Computed values

compound  symmetry  system  theory  theoretical band gap [eV]  experiment
bismuth dioxide (001) surface  C2/c, no. 15  14.6 Å film  DFT (LDA)  0.0  bulk BiO2 (C2/c): band gap = 2.0 eV (powder)
CdCo<sub>2</sub>F<sub>6</sub> (10-10) surface  P-31m, no. 162  13.4 Å film  DFT-HSE06  3.9  -